| Formula | Space group | Case | experimental value | Theory | Remark | Result |
|---|---|---|---|---|---|---|
| TiWTe8 | P422 | (100) surface, 12.9 Å film | - | GGA-PBEsol | - | electron work function 4.76 eV |
| GeSb2Te4 | R-3m | (10-11) surface, 7.6 Å film | - | r²SCAN | - | γ_surf 0.20 J/m2 |
| ordered Ge0.5Si0.5O2(110) | C222_1 | 10.2 Å slab | - | GGA-PBE | - | electron affinity 4.41 eV |
| ordered ZnS0.75Se0.25(11-20) | P3m1 | 7.7 Å slab | - | GGA-PBEsol | - | ionization energy 6.06 eV |
| Pd2Au3 | C2/m | (100) surface, 4.0 Å film | - | GGA-PBEsol | - | average nearest-neighbor distance ⟨dNN⟩ 2.740 Å; distance between the top and bottom atomic planes of the slab 2.571 Å |
| NbLuO4 | P2_1 | - | - | GGA-PBE | - | lowest zone-centre optic mode frequency (negative when imaginary) 105.4 cm⁻¹; ε∞ (isotropic average) 5.562; mean long-wavelength refractive index 2.358 |
| MgAgAs-type PtTiGe(110) | - | 12.5 Å slab | - | optB88-vdW | doubtful: it includes the strain energy of another functional's geometry | γ_surf 2.08 J/m2 |
| VTaO5 | P2_1/m | - | VTaO5 (Pnma): volume = 16.19 Å³/atom (diffraction) | r²SCAN | - | volume 12.9 Å^3/atom |
| W2VN3 | Amm2 | tin substitutional on tungsten (site 1 of 2), with 10% tin | - | r²SCAN+SOC | - | DOS near EF (about ±0.4 eV) 0.456 states/eV per atom |
| delta-GaSe | P63mc | sheet, 2 layers | - | PET-OMat-S+D3(BJ) (machine-learned potential) | - | energy of cleavage 0.30 J/m2 |
| Pd4Si3Ge | Pm | - | - | GGA-PBE | doubtful: it includes the strain energy of another functional's geometry | PdSi–PdGe mixing energy (Pnma endmembers as reference) 5.966 meV per atom |
| Ga3In3S3Te2Se | - | sheet | - | HSE06 | doubtful: it includes the strain energy of another functional's geometry | enthalpy of mixing from the two-dimensional end members InGaSSe and InGaSTe of the same structure type -3.014 meV per atom |